Sc₄NbTe₄ [C2/m, no. 12] (constrained to the Sc₄SbTe₄ lattice) was studied in HSE, where its electronic density of states near the Fermi level (within about 0.2 eV) equals 0.332 states/eV per atom.
Within PET-OMat-S (machine-learned potential), Ag₂PbSeTe₂ [Cmc2₁, no. 36] is found to have an E_f of -0.1 eV/atom.
Within MS-B86bl, WP2 [Cmc21] is found to have a calculated band gap Eg of 0.0 eV. Experiment gives it a band gap of 0 eV (a metal, no gap).
Within GGA-PBEsol, Ba₂Mg₃Ge [R3̄m, no. 166] is found to have a bulk modulus of 30 GPa.
Ba2AuAs [Fm-3m] was studied in SCAN, where its calculated minimum direct band gap equals 1.059 eV.
Cu₂HgSnSTe₃ [Cm, no. 8] (3 GPa) was studied in GGA-PBEsol, where its minimum optical phonon frequency ω_min at the Γ point (imaginary modes negative) equals 31.69 1/cm.
Within evGW0@r²SCAN, CsLi₂F₃ [Immm, no. 71] is found to have a calculated minimum direct band gap of 11.67 eV.
Within PET-OMat-S (machine-learned potential), Ni₄Sn₅Ge₃ [P4̄3m, no. 215] (+1.6% [001] uniaxial strain) is found to have a strain energy of 1.327 meV atom⁻¹ and a σ_uniaxial (tensile > 0) of 1.399 GPa.
CaTiPt₂Ga [I4̄m2, no. 119] was studied in GGA-PBEsol, where its average volume per atom equals 19 A^3/atom.
YZrAs₂ [R3̄m, no. 166] was studied in TM, where its electronic density of states near the Fermi level (within about 0.2 eV) equals 0.417 states/eV per atom and its average vF equals 5.898 10⁵ m/s.
Mo₅WPt₂ [C2/m, no. 12] was studied in RPA@r²SCAN, where its formation energy referenced to the P2/m phases of Mo₃Pt and W₃Pt equals -6.485 meV atom⁻¹.
AlNbO₄ [Cmmm, no. 65] ((100) in-plane biaxial strain of -1%) was studied in GGA-PBEsol, where its calculated band gap Eg equals 1.4 eV.
Within BEEF-vdW, Li₄Co [I4/m, no. 87] is found to have a calculated band gap Eg of 0.0 eV.
Within LDA, Ti₂Cr [Cmcm, no. 63] (8 GPa) is found to have an electronic density of states near the Fermi level (within about 0.2 eV) of 1.236 states/eV per atom.
Cs₂ZnF₅ [P4/mmm, no. 123] ((001) in-plane biaxial strain of -2%) was studied in MACE-MPA-0 (machine-learned potential), where its average volume per atom equals 24 A^3/atom.
Within r²SCAN, AgTaO₃ [R3̄c, no. 167] is found to have a max. Γ phonon freq. (computed cell) of 926.6 1/cm.
Within GGA-PBEsol, Ta₂P₂TeSe [C2, no. 5] (remark: doubtful: it relaxed to a cell whose proportions differ from the given one's by over 8%) is found to have an average volume per atom of 18 A^3/atom.
Within MS-PBEl, Au₃Si [I4/mcm, no. 140] (constrained to the Ir₃Si lattice) is found to have an electronic density of states near the Fermi level (within about 0.2 eV) of 0.344 states/eV per atom.
YNiP₂ [I4̄m2, no. 119] was studied in GGA-PBEsol, where its resistivity ρ at 300 K equals 20 μΩ cm.
Na₃TeO₃F₃ [R3, no. 146] (6 GPa) was studied in HSE06+BSE, where its ground-state direct-exciton binding energy equals 2.289 eV, its first bright exciton energy EX equals 2.854 eV and its RI at 589 nm (incl. excitons) equals 1.668.
Within PBEsol on HSE06 bands + spin-orbit coupling, wurtzite SiGe [P6₃mc, no. 186] is found to have a direction-averaged μe at room temperature of 333.9 cm2/V·s, a μn (⊥ c, T = 300 K) of 421.3 cm2/V·s, a c-axis electron mobility μn (300 K) of 159.1 cm2/V·s, a directionally averaged electron mobility in the plane of the applied strain at room temperature of 421.3 cm2/V·s, an out-of-plane electron mobility at room temperature under in-plane strain of 159.1 cm2/V·s and an out-of-plane (c-axis) hole mobility at room temperature of 2269 cm2/V·s.
Ba₂SrCaSb₂ [P4̄m2, no. 115] was studied in optB88-vdW (remark: doubtful: the average over energy may be far from the value at the Fermi level itself, and can even change the other way), where its electronic density of states near the Fermi level (within about 0.2 eV) equals 1.669 states/eV per atom.
Within HISS+SOC, V₃N₂ [R3̄c, no. 167] is found to have an electronic density of states near the Fermi level (within about 0.2 eV) of 0.465 states/eV per atom.
MgZnPbSnS4 [P2/m] (+2.4% uniaxial strain along [010]) was studied in CHGNet 0.3.0 (machine-learned potential) (remark: without LO-TO splitting), where its maximum zone-center phonon frequency (no LO-TO splitting) equals 259 1/cm.
V₃Se₂ [I4/mmm, no. 139] was studied in rVV10, where its electronic density of states near the Fermi level (within about 0.2 eV) equals 0.684 states/eV per atom, its Hill shear modulus equals 34.08 GPa, its VRH Young's modulus equals 87.80 GPa, its C11 equals 240.1 GPa, its C12 equals 71.05 GPa and its C13 equals 16.64 GPa.
Within r²SCAN+D3(BJ), SrPdO₃ [P6₃mc, no. 186] is found to have an orientationally averaged electronic relative permittivity εr,∞ of 5.334 and a mean long-wavelength refractive index of 2.309.
Within r²SCAN, K₂CdSnS₄ [I4̄2m, no. 121] (1.5 GPa) is found to have a static dielectric constant of 8.
Within LDA, GaPTe₂ [R3̄m, no. 166] is found to have an optical reflectance for 589 nm light of 84.76 %, a 589 nm refractive index of 1.805, an imaginary refractive index (589 nm) of 6.286, a 193 nm refractive index of 1.661 and an imaginary refractive index (193 nm) of 1.858.
cubic Mg₂Si ((111) in-plane biaxial strain of -2%) was studied in SevenNet-0 (machine-learned potential), where its strain energy equals 5.337 meV atom⁻¹ and its average in-plane stress (tensile positive) equals -2.049 GPa.
Within GGA-PBEsol, SrZnSn [P6₃/mmc, no. 194] is found to have a minimum optical phonon frequency ω_min at the Γ point (imaginary modes negative) of 43.42 1/cm.
Within r²SCAN, CaMg₇SeSTe₆ [Pm, no. 6] is found to have a harmonic mean of the directional hole effective masses of 1.313 mₑ and a max. Γ phonon freq. (computed cell) of 317.5 1/cm.
Within MACE-MPA-0 (machine-learned potential), Cs₂AgBr [R3m, no. 160] is found to have a bulk modulus of 7 GPa.